ZrO2 [No. 137] was studied in PBEsol, where its wavenumber of the lowest-lying optical phonon at the Brillouin zone centre (negative if imaginary) equals 115.8 cm⁻¹, its average high-frequency dielectric constant equals 5.580, its isotropically averaged refractive index n(λ → ∞) equals 2.362 and its birefringence Δn (n_e − n_o) equals -0.128. When ZrO2 (P42/nmc) is measured, the electronic permittivity is 4.9 (tetragonal, orientation average). When ZrO2 (baddeleyite, P21/c) is measured, the size of the birefringence is 0.07 (greatest minus least index). When ZrO2 (tetragonal, P42/nmc) is measured, the refractive index is 2.05 (film, visible region, approximate).
Within MS2, TiV3O8 [No. 12] (+2.25% shear strain between [100] and [010]) is found to have a magnetic moment of 0.2 μ_B/atom.
Sr4CoPd4P5 [No. 63] was studied in PBE, where its volume per atom equals 20 Å³ per atom.
NiAs-type CrSe [P63/mmc] was studied in PBEsol (remark: not the ground state), where its N(E) within ~0.2 eV of E_F equals 0.750 states/eV per atom, its Fermi velocity averaged over the Fermi surface equals 3.537 10⁵ m/s, its spin polarisation near the Fermi level equals 44.10 % and its largest single-site spin moment (m_max) equals 3.255 μ_B. Measurements on CrSe (P63/mmc) find an ordered moment of 2.9 μB (powder, for Cr, in the basal plane, neutron diffraction).
RbN2 [I4/mmm] (+1.5% biaxial strain in the (100) plane) was studied in PET-OMat-S (machine-learned potential), where its ΔE vs. the undeformed cell equals 1.230 meV/atom and its average in-plane stress (tensile positive) equals 0.546 GPa.
Within r2SCAN, AgCu4NiSn2 [No. 160] is found to have a N(E) within ~0.2 eV of E_F of 0.292 states/eV per atom.
rock-salt AlSb [No. 225] was studied in PET-OMAD-S (machine-learned potential), where its relative energy vs. the sphalerite-type polymorph equals 146.9 meV/atom.
La3FeAl2O9 [No. 123] was studied in PET-OMat-S (machine-learned potential), where its compression modulus equals 157 GPa.
Within PBE+U, CsSi3VO9 [P-6c2] is found to have a lattice parameter a of 6.910 angstrom and a lattice parameter c of 9.709 angstrom.
Sr2ZrTiO6 [Amm2] (started as Amm2) was studied in AM05+U (remark: doubtful), where its electron effective mass m* equals 0.91 m0.
Within PBEsol, NaCl-type SrTe (remark: without LO-TO splitting) is found to have an ω_max(Γ) of 119 cm⁻¹.
InAl4Sb5 [No. 160] was studied in PBEsol, where its calculated E_g equals 0.8 eV.